Cs3Nb2AsSe11 (Cc), on the r2SCAN+rVV10 structure / PBE0 / calculated min. direct gap: 2.72 eV
Ga4GePb4S12 (P-42_1c, #114) / r2SCAN+D3 / volume: 23 Å³/atom [measured: volume 23.43 Å³/atom (293 K, diffraction)]
Sr(NO3)2 (Pa-3), on the r2SCAN structure / r2SCAN with independent particles and HSE06's gap, at 589 nm / refractive index n: 1.66 / Δn: 0.000 [measured: refractive index 1.567 (cubic, at 589 nm)]
tellurantimony (Sb2Te3) / optB88-vdW / effective isotropic shear modulus μ: 17.8 GPa / isotropic modulus of elasticity E: 43.8 GPa / ν_iso: 0.232 / C11: 67.5 GPa / C12: 17.0 GPa / C13: 17.1 GPa [measured: shear modulus 18 GPa (polycrystal, 300 K, resonant ultrasound), Young's modulus 45 GPa (polycrystal, 300 K, resonant ultrasound)]
TlGaTe2 (I4/mcm) / HSE06+D3 / volume: 29 Å³/atom [measured: volume 30.48 Å³/atom (diffraction)]
alpha-FeP4 (P2_1/c, #14), on the r2SCAN structure / r2SCAN0 / calculated energy band gap: 2.9 eV [measured: band gap 0.32 eV (monoclinic, 300 K, thermal gap, twice the resistivity activation energy, resistivity vs temperature)]
cubic double perovskite Ba2O6WZn / r2SCAN+D3 / calculated energy band gap: 3.4 eV
Pd2ZrGa (Fm-3m) / r2SCAN+rVV10 / heat of formation: -0.8 eV per atom
Cu2RbS4V (Ama2, #40) / vdW-DF3-opt2 / a-axis length: 7.293 Å / cell parameter along the b axis: 18.012 Å / length of lattice vector c: 5.376 Å [measured: a = 7.382, b = 18.187, c = 5.413 Å (293 K, diffraction, on the paper's own axes)]
hexagonal InGaO3 (P63/mmc) / HSE06+D3 / heat of formation: -1.9 eV per atom
CaO5SiTi (C2/c, #15) / SCAN / C33: 257 GPa / C44: 49.8 GPa / C66: 69.5 GPa
cubic O8W2Zr (P2_13, #198), on the r2SCAN structure / GLLB-SC / calculated min. direct gap: 6.41 eV [measured: band gap 4.0 eV (powder)]
alpha-AsMn (P6_3/mmc, #194) / HSE06 / net spin moment: 2.0 μB/atom [measured: saturation moment per atom 1.7 μB (NiAs type)]
AlInP2 (I-42d, #122), on the r2SCAN structure / CAM-B3LYP / calculated energy band gap: 5.0 eV [measured: In0.5Al0.5P (zincblende random alloy, F-43m): smallest direct gap 2.6 eV (film, low-temperature optical absorption)]
211 MAX phase AlCTi2 / PBE+D3 / bulk modulus B: 149 GPa [measured: bulk modulus 144 GPa (MAX phase)]
Ga5Gd3O12 (Ia-3d, #230) / rVV10 / volume: 12 Å³/atom [measured: volume 11.87 Å³/atom (diffraction)]
CaZn2 (Imma, #74) / r2SCANh / volume: 21 Å³/atom
Br2Hg3Se2 (C2/m, #12), on the r2SCAN+rVV10 structure / r2SCANh / calculated energy band gap: 2.4 eV [measured: band gap 2.22 eV (direct)]
cubic AgBiBr6Cs2 / rVV10 / effective isotropic shear modulus μ: 9.39 GPa / isotropic modulus of elasticity E: 25.2 GPa / ν_iso: 0.340 / C11: 46.3 GPa / C12: 16.1 GPa / C13: 16.1 GPa [measured: Young's modulus 22.6 GPa, C11 40.2 GPa (single crystal, 293 K, Brillouin light scattering), C12 19.4 GPa (single crystal, 293 K, Brillouin light scattering)]
BSb (F-43m, #216), on the r2SCAN structure / G0W0@r2SCAN / calculated energy band gap: 1.3 eV
HoAu3 (Pmmn) / OFR2 / volume: 19 Å³/atom [measured: volume 19.13 Å³/atom (diffraction)]
face-centered cubic Pd / PBEsol / spin contribution to the Pd magnetic moment: 0.00 μ_B
rock-salt CoO / PBEsol / calculated energy band gap: 0.0 eV
zinc-blende AlP / r2SCAN+D3 / bulk modulus B: 93 GPa [measured: bulk modulus 95 GPa]
KCN (Pmmn) / rev-vdW-DF2 / volume: 22 Å³/atom
half-Heusler CoSbTi / B3LYP / calculated energy band gap: 1.9 eV
L21 AlPd2Zr / MACE-MPA-0 (a learned potential that was trained on PBE), at its own relaxed structure and not DFT's / heat of formation: -0.8 eV per atom
K2ReH9 (P-62m), on the r2SCAN structure / LAK / calculated min. direct gap: 5.73 eV
rutile F2Ni (P4_2/mnm, #136) / AM05 / calculated min. direct gap: 0.91 eV [measured: band gap 9.0 eV]
BaCuFTe (P4/nmm, #129) / LDA / heat of formation: -2.0 eV per atom
CdCsSe3Y (Cmcm, #63) / HSE06 / a-axis length: 4.283 Å / cell parameter along the b axis: 16.249 Å / length of lattice vector c: 11.171 Å [measured: a = 4.239, b = 15.819, c = 11.064 Å (153 K, diffraction, on the paper's own axes)]
FeO4S (Pnma, #62) / BEEF-vdW / spin contribution to the Fe magnetic moment: 3.35 μ_B [measured: FeO4S (CrVO4 type, Cmcm): ordered moment 4.1 μB (for Fe)]